compound; symmetry; case; observed; theory; atomic volume [Å³/atom]
MgCd2HgS4; Pm; -1.2% uniaxial strain along [001]; -; MS-PBEl; 25.3
GaIn3S3Te; No. 6; (001) plane strained biaxially by +1.5%; -; PET-MAD-S 1.6 (machine-learned potential); 26.6
Nb3PtRh2; No. 123; -; -; HSE12s; 15.5
In2SnS; I-42d; -; -; PET-OMat-S (machine-learned potential); 32.3
Cu2GeMgSe2Te2; No. 42; -; -; HISS; 25.4
zinc-blende CdSe; F-43m; -3% biaxial strain in the (111) plane; unstrained CdSe (P63mc): volume 28.05 Å³/atom (diffraction); WC; 27.5
MnV4W; F-43m; -; -; MACE-MPA-0 (machine-learned potential); 14.1
copper ditelluride; No. 58; -; -; PET-MAD-S 1.6 (machine-learned potential); 25.0
Al7As2Sb5; No. 160; -; -; r2SCAN-L; 27.4
GeMg2Se4; No. 227; P = 1.5 GPa; -; GGA-PBEsol; 22.3
Hf2ZrS6; Cm; -1% uniaxial strain along [100]; -; HSE; 23.0
BaNi4Si4Sr3; No. 107; -; -; PET-MAD-S 1.6 (machine-learned potential); 24.8
BeS3Zn2; No. 44; -; -; GGA-PBEsol; 17.4
AlCu2Ta; No. 99; -; -; GGA-PBEsol; 13.7
Ag2Ga2TeSe3; C2; -; -; r²SCAN; 26.3
Cd2P4SiSn; No. 82; (110) plane strained biaxially by -1.2%; -; r²SCAN; 23.0
AsIn3P2; No. 186; -; -; GFN1-xTB (tight binding); 27.1
CdZnSSe; R3m; -; -; GGA-PBEsol; 23.4
AlNi2Ti; No. 225; -; -; MACE-MPA-0 (machine-learned potential); 12.7
CuLa2Si; No. 225; -; -; optB88-vdW; 25.0
Al4AsGaP4; No. 160; -; -; GGA-PBEsol; 20.9
MoRh5W2; No. 38; -; -; GGA-PBEsol; 14.1
germanium ditelluride; No. 92; -; -; AM05; 33.2
AgAsCs2; No. 63; -; -; r2SCAN+SOC; 37.0
BiLaO2Se; No. 11; uniaxial strain ∥ [001]: -3%; -; GGA-PBEsol; 20.5
BaPtZnGa2; I-4m2; -; -; rMS-RPBEl; 22.1
AgInSc; No. 6; -; -; r2SCAN+SOC; 20.9
Bi2NbO8Ta; No. 5; -; -; GGA-PBEsol; 13.0
Al3CuIrNi; No. 99; -; -; r²SCAN; 12.7
manganese(II) selenide; No. 36; -; MnSe (P63mc): volume 24.70 Å³/atom (diffraction); GGA-PBEsol; 23.1
LaNaSe2; No. 164; -; -; WC; 28.8
Ag2HgS2Se2Sn; No. 42; (001) plane strained biaxially by -2.4%; -; BEEF-vdW; 27.7